Compound, Symmetry, expt., Functional, Cell volume per atom [Å³ per atom]
TiIr3, "P63/mmc, hexagonal", TiIr3 (Pm-3m): volume = 14.21 Å³/atom (diffraction), MACE-MPA-0 (machine-learned potential), 14.5
Rh3P3ICl5, "P31m, trigonal", -, HSE06+D3(BJ), 20.2
Na2OsZnC6N6, "Fm-3m, cubic", -, LDA, 17.8
CuPd2Sn, "Fm-3m, cubic", -, PET-OMat-S (machine-learned potential), 15.8